First-principles data

Crystal  Symmetry  System  Functional  Remark  Result  measured
thortveitite-type yttrium disilicate  -  (132) slab  DFT-r2SCAN  -  specific surface energy 1.25 J m-2  -
trigonal Ti₂Fe₄O₉  #147  -  DFT-r2SCAN  -  cell volume per atom 10.2 Å³ per atom  -
orthorhombic TaYN₂  #62  -  DFT-PBEsol  -  cell volume per atom 12.3 Å³ per atom  -
trigonal Zn₂SrSb₂  #164  (0001) slab  DFT-r2SCAN  -  specific surface energy 0.32 J m-2  -
orthorhombic Ba₃SiS₅  #62  substitutional K on the Ba site (KBa)  the study of a defect (r²SCAN+rVV10, against HSE06's band edges, with one trapped carrier's self-interaction removed)  -  ΔEf of the defect at midgap under optimal growth conditions for its formation -0.68 eV  -
tetragonal MoTaN  #129  (001) slab  DFT-r2SCAN  on (001), O next to Ta, H to N  r²SCAN co-adsorption energy of adjacent H₂O fragments -0.41 eV  -
tetragonal ordered Mg₀.₈Zn₀.₂O  #87  -  r²SCAN, averaged at 300 K, over all directions  -  direction-averaged hole mass 2.26 m_e  -
orthorhombic Al₆Cu₆Er  #71  -  DFT-r2SCAN  -  cell volume per atom 14.2 Å³ per atom  -
Cd4TeSe3  Pmm2  -  DFT-r2SCAN  -  density 5.58 g/cm^3; formation energy with respect to competing phases 9 meV per atom; energy of cohesion 2.47 eV/atom  -
tetragonal Zr₂YN₃  #139  interstitial C atom (Cᵢ)  DFT-r2SCAN  -  C binding energy (one added atom) -2.96 eV; change in cell volume induced by one extra carbon atom 12.6 Å³; Δμ_tot of the cell upon incorporation of a single C atom 0.00 Bohr magnetons  -
YCo(CN)6  P63/mmc  interstitial Cd  DFT-r2SCAN  -  Cd binding energy (one added atom) -0.86 eV; change in cell volume induced by one extra cadmium atom -0.5 Å³; Δμ_tot of the cell upon incorporation of a single Cd atom 0.00 Bohr magnetons  -
YInO3  P63cm  -  DFT-HSE06  -  theoretical band gap 3.57 eV  band gap = 3.8 eV (powder, diffuse reflectance edge)
Mo2Ni3Si  P63/mmc  -  DFT-r2SCAN  -  cell volume per atom 12.0 Å³ per atom  -
tetragonal Ti₁₂ZrHf₃Ba₁₆O₄₈  #107  -  DFT-HSE06  -  theoretical band gap 3.62 eV  -
orthorhombic SnAl₂O₄  #40  -  HSEsol  -  magnetization M 0.00 Bohr magnetons per atom  -
tetragonal ThSiS  #139  -  r²SCAN+rVV10  -  ΔHf -1.52 eV/atom  -